| Compound | Symmetry | Theory | Remark | E_f [eV/atom] | observed |
|---|---|---|---|---|---|
| Cu₂HgS₂SnTe₂ | C2 | PBEsol | - | -0.2 | - |
| FeGe₃Mn₂ | Cmmm | HSE06 | doubtful | 0.1 | - |
| AlPtRuTi | I4̄m2 | HSE06 | - | -1.1 | - |
| BaBr₆Si | Fm3̄m | HSE06 | - | -1.2 | - |
| bismuth(I) iodide (BiI) | F4̄3m | r2SCAN | doubtful: it includes the strain energy of another functional's geometry | 0.5 | BiI (C2/m): formation enthalpy = -13.33 kcal/mol, or -0.289 eV/atom (298 K) |
| In₂Mg₃O₆ | R3m | r2SCAN | - | -2.3 | - |
| niobium(IV) oxide (NbO₂) | I4₁/amd | HSE06 | - | -2.5 | NbO2 (I41/a): formation enthalpy = -2.803 eV/atom (298 K) |
| GeSi₈Sn₃ | Cm | PBEsol | - | 0.2 | - |
| Mn2Ni3Ge | P63/mmc | LDA | doubtful: it includes the strain energy of another functional's geometry | 0.0 | - |
| AlErSi₂ | P3̄m1 | r2SCAN | - | -0.6 | - |
| AsCu₃S₄ | Pmc2₁ | PET-OMAD-S (machine-learned potential) | - | -0.2 | AsCu3S4 (Pmn21): formation enthalpy = -172.2 kJ/mol (powder, 298 K, EMF) |
| BaMnSb₂ | P4/nmm | PBEsol | - | -0.5 | - |
| rutile nickel(IV) oxide | - | MS0 | doubtful: it includes the strain energy of another functional's geometry | -0.9 | - |
| In2NP | Cm | SCAN | doubtful: it includes the strain energy of another functional's geometry | -0.1 | - |
| PtSi₄ | Ccce | PBEsol | - | -0.2 | - |
| CoFePd₄Si₁₀ | C2/m | PBEsol | - | -0.2 | - |
| CuIr₂Pt | P4/mmm | HSE06 | - | 0.2 | - |
| Ag₂CuSn | Fm3̄m | r2SCAN | - | 0.2 | - |
| Al₄As₄B₃N₃ | R3m | r2SCAN | - | -0.2 | - |
| BaCdMnZn2As2O2 | I4mm | PBEsol | - | -0.9 | - |
| Gd2S3-type scandium sesquioxide | - | LDA | doubtful: it includes the strain energy of another functional's geometry | -4.0 | Sc2O3 (Ia-3): formation enthalpy = -1910.6 kJ/mol, or -3.9604 eV/atom |
| Ag2CoSiTe4 | I-4 | r2SCAN | not the ground state | -0.1 | - |
| Nb3Al2 | P4/mbm | WC | doubtful: it includes the strain energy of another functional's geometry | -0.3 | - |
| Cs2RbIrF6 | I4/m | r2SCAN | doubtful: it includes the strain energy of another functional's geometry | -2.5 | - |